| Compound | Space group | Case | measured | Theory | Ionization potential [eV] |
|---|---|---|---|---|---|
| (100)-oriented Fr2SnI4 surface | I4/mmm, No. 139 | 9.2 Å thick | - | DFT (PBEsol) | 4.62 |
| ZnPSeS2 | C2/m | sheet, 2 layers | - | HSE06+D3 | 6.49 |
| (11-20)-oriented ordered In0.6Ga0.4P0.8Sb0.2 surface | R3m, No. 160 | 4.1 Å thick | - | DFT (r2SCAN) | 5.59 |
| Cs2LiSb | Cmcm | (010) surface, 13.1 Å film | - | hybrid DFT (HSE06) | 2.65 |
| (11-20)-oriented In2AlN3 surface | P-3m1, No. 164 | 9.4 Å thick | - | HISS | 5.16 |
| (100)-oriented K2CdCl4 surface | C2/m, No. 12 | 22.9 Å thick | - | r2SCAN+D3(BJ) | 6.42 |
| RbNbCl6 | R-3 | (11-20) surface, 14.1 Å film | - | DFT (LDA) | 7.62 |
| tungstenite (WS2) | P63/mmc, No. 194 | ultrathin sheet, layer count 2 | WS2 (R3m): ionisation energy = 5.74 eV (film, 1 layer) | r2SCAN+D3(BJ) | 5.47 |